Simulation summary

According to HSE06+BSE, CaO6Sb2Sn in R3, No. 146 has a binding energy E_b of the lowest-energy direct exciton of 0.557 eV, a lowest bright exciton energy of 3.799 eV and a refractive index at 589 nm including excitonic effects of 2.285.

According to EAM (force field), Ti3Pd in I4/mmm (remark: doubtful: it relaxed to a cell whose proportions differ from the given one's by over 8%) has a cell volume per atom of 17.4 Å^3/atom.

At the mBEEF level, MnNi4Pd in F-43m, No. 216 (remark: doubtful) shows a cell volume per atom of 12.0 Å^3/atom.

According to DFT (PBEsol), CuLa2LiSi2 in P-6m2, No. 187 has a formation enthalpy of -0.55 eV/atom.

According to r²SCAN-L, NiAs-type aluminum arsenide (biaxially strained by -1.2% in the (0001) plane) has a cell volume per atom of 17.9 Å^3/atom. In experiments on unstrained AlAs (F-43m), the volume is 22.67 Å³/atom (diffraction).

According to rVV10, 4Hb-tantalum disulfide (biaxially strained by -0.75% in the (11-20) plane) has a density of states N(E) averaged over approximately E_F ± 0.4 eV of 0.543 states/eV per atom, a strain-induced change in total energy of 0.841 meV atom⁻¹ and a half-trace of the in-plane stress tensor (compression negative) of -0.920 GPa.

According to hybrid DFT (HSE06), Al2CaSe4 in I-4, No. 82 has an electron effective mass m* of 0.24 m0.

According to optB86b-vdW, AuI2Rb in P63/mmc, No. 194 has a formation enthalpy of -0.90 eV/atom.